First-principles data

Crystal; Space group; System; expt.; Method; Remark; Result
VReS3Te; P3m1; on the lattice of MoReS3Te; -; r2SCAN+D3(BJ); -; "mean distance to the nearest neighbour 2.426 Å; mean distance from the V site to its 6 nearest neighbours 2.360 Å"
TiSi; P4/mmm; -; -; AM05; -; mean Fermi velocity 4.869 10⁵ m/s
Ba2Bi2O2Te3; C2/m; -; -; MACE-MPA-0 (machine-learned potential); -; lowest optical phonon at the zone centre (negative if imaginary) 44.56 cm⁻¹
AgSnBr3; #1; -; -; PBEsol; -; "mean electronic relative permittivity 4.948; long-wavelength refractive index (mean over directions) 2.224"
SnPd2Cu; #225; -; -; r²SCAN; -; formation energy -0.39 eV/atom
Pd9AlSn2; P-3m1; -; -; PET-OMAD-S (machine-learned potential); -; formation energy -0.58 eV/atom
In2C3; #12; -; -; optPBE-vdW; -; formation energy 0.74 eV/atom
wolframite-type scandium niobate; #13; +3% isotropic strain within the (001) plane; unstrained ScNbO4 (monoclinic wolframite-type, P2/c): band gap = 4.8 eV (powder, UV-vis diffuse reflectance); r2SCAN0; -; theoretical smallest direct gap 6.229 eV
GaRhF6; #148; -; -; r²SCAN; -; volume 11.6 Å³/atom
TaTiCo; #46; -; -; EAM (force field); -; "highest zone-centre vibration of the computed cell 328.6 cm⁻¹; energy of mixing from Ta2Co and Ti2Co in the I4/mcm structure 78.41 meV/atom"
Y3C; #71; -; -; rev-vdW-DF2; -; "density of states within about 0.2 eV of the Fermi level 1.274 states/eV per atom; mean Fermi velocity 2.116 10⁵ m/s"
HfAg; #51; -; -; HSE06; -; volume 19.6 Å³/atom
SrPd2P4; #139; -; -; WC; -; density of states within about 0.2 eV of the Fermi level 0.184 states/eV per atom
Ge3O4; #14; -; -; rVV10; -; lowest optical phonon at the zone centre (negative if imaginary) 95.93 cm⁻¹
AgAuZnCl4; I-4; -; -; PBEsol; doubtful: the cell and its end members may not have kept one structure; energy of mixing from Ag2ZnCl4 and Au2ZnCl4 in the I-4 structure -1.339 meV/atom
AgInSSe; #24; -; -; r²SCAN; -; "lattice constant a 5.930 Å; lattice constant b 6.094 Å; lattice constant c 11.61 Å; density 5.282 g/cm³; mean distance to the nearest neighbour 2.532 Å"
Ti2Pt2GeC; #160; -; -; LDA; -; theoretical smallest direct gap 0.914 eV
Ge4S2SeTe; #8; -; -; PBEsol; -; lowest optical phonon at the zone centre (negative if imaginary) 57.63 cm⁻¹
Cu2SbAsS8; #5; -; -; r2SCAN+D3(BJ); -; "density 3.237 g/cm³; mean distance to the nearest neighbour 2.211 Å; lattice constant a 12.37 Å; lattice constant b 8.638 Å; lattice constant c 5.693 Å; β of the conventional cell 101.9 °"
Cd2BiSbO6; R-3; -; -; PBEsol; -; formation energy -1.27 eV/atom
Zn2FeH6; #225; -; -; r²SCAN; doubtful; hole mass (harmonic mean over directions) 7.619 m_e
LaNiSi2; #166; with the lattice vectors of SrNiSi2; -; PBEsol; -; "lowest optical phonon at the zone centre (negative if imaginary) 123.2 cm⁻¹; resistivity from phonons at 300 K (in the basal plane) 17.52 μΩ cm; resistivity from phonons at 300 K (along c) 28.45 μΩ cm; electron-phonon coupling constant λ 0.320; electrons' mean free path at 300 K 7.783 nm"
Cd5Hg3Se4Te4; R3m; -; -; MACE-MPA-0 (machine-learned potential); without LO-TO splitting; highest zone-center phonon 171 cm-1
KAlS2; #40; -; -; LDA; -; highest zone-centre vibration of the computed cell 541.8 cm⁻¹
Si5C3; #160; +2% uniaxial deformation along [0001]; -; MACE-MPA-0 (machine-learned potential); without LO-TO splitting; highest zone-center phonon 659 cm-1
LuCdPO; #166; -; -; HSE06; -; theoretical band gap 1.21 eV
monoclinic gallium oxide; -; -1.6% uniaxial deformation along [100]; unstrained Ga2O3 (C2/m): volume = 10.44 Å³/atom (273 K, diffraction); PET-MAD-S 1.6 (machine-learned potential); -; volume 10.4 Å³/atom
PtSn2; #58; -; -; PBEsol; -; bulk modulus 80 GPa
BaSrSeSO8; #156; -; -; r²SCAN; without LO-TO splitting; highest zone-center phonon 1161 cm-1
InCdBiCl6; P312; -; -; HSE06; -; theoretical band gap 4.04 eV
tin carbide (SnC); #136; -; -; WC; -; theoretical band gap 0.95 eV
copper(III) fluoride (CuF3); #12; -0.8% isotropic strain within the (001) plane; -; PBEsol+D3(BJ); -; largest spin moment on one atom 0.147 μB